Computed values

| Formula | Space group | System | Theory | Remark | Result | observed |
|---|---|---|---|---|---|---|
| Au8Zn2Sn(100) | #12 | 21.2 Å slab | DFT (PBEsol) | - | work function 4.8 eV | - |
| CaMgF4 | - | thin (001)-oriented layer, ≈8-Å-thick layer, indices in the ordered crystal's lattice basis | HSE06 hybrid DFT | - | computed Eg^dir 8.010 eV | - |
| Sn4S3SeTe4 | #156 | vanadium-for-Sn substitution (site 1 of 4), sublattice concentration 1/12 | rev-vdW-DF2 | - | density of electronic states g(E) within roughly 0.4 eV on either side of the Fermi level 0.369 states/eV per atom | - |
| MnAu5Zn2 | #55 | V_Au^0 center (site 1 of 3), 32-atom supercell, referenced to the pure elements | optPBE-vdW | doubtful: it includes the strain energy of another functional's geometry | formation energy 0.3 eV | - |
| V2IrCoSi2 | #6 | Vac_V^0 center (site 1 of 8), cell size N_atoms = 48 | DFT (PBEsol) | - | net μ_spin per cell 1 Bohr magnetons; maximum atom-resolved spin moment 0.309 Bohr magnetons | - |
| MoNiB2 | - | thin (001)-oriented layer, ≈13-Å-thick layer, indices in the ordered crystal's lattice basis | DFT (PBEsol) | - | lattice parameter along the a axis 3.102 angstrom; b 5.270 angstrom; average nearest-neighbor distance 1.972 angstrom; thickness excluding van der Waals radii 12.37 angstrom | - |
| Ti2Pd2Ag | - | (100) film, about 15 Å thick (on the ordered crystal's own axes), with Cu for the outermost Pd | DFT (PBEsol) | - | work function 3.9 eV | - |
| In4AlP2Sb3 | #44 | - | PET-OMat-S (machine-learned potential) | - | Hill shear modulus 23.54 GPa; polycrystalline Young's modulus (Hill) 60.42 GPa; Poisson's ratio νH in the Hill approximation 0.283; hardness (Vickers, empirical estimate) 3.555 GPa; longitudinal sound velocity vl (polycrystalline) 3.977 km s⁻¹; isotropic aggregate VS 2.188 km s⁻¹ | - |
| RuPtNi3Al5(110) | #99 | 6.3 Å slab | HSE12 | - | work function 4.9 eV | - |
| MnCoB2(010) | #26 | 4.0 Å slab | DFT (PBEsol) | - | surface energy per unit area 3.1 J m⁻² | - |
| CaIrSn3 | I4mm | neutral H interstitial, 25-atom cell | DFT (PBEsol) | - | density of electronic states g(E) within roughly 0.4 eV on either side of the Fermi level 0.344 states/eV per atom | - |
| AlSb | #136 | - | SOGGA | doubtful: it includes the strain energy of another functional's geometry | ΔHf 0.0 eV atom⁻¹ | AlSb (F-43m): formation enthalpy = -50.4 kJ/mol (298 K, tabulated standard enthalpy) |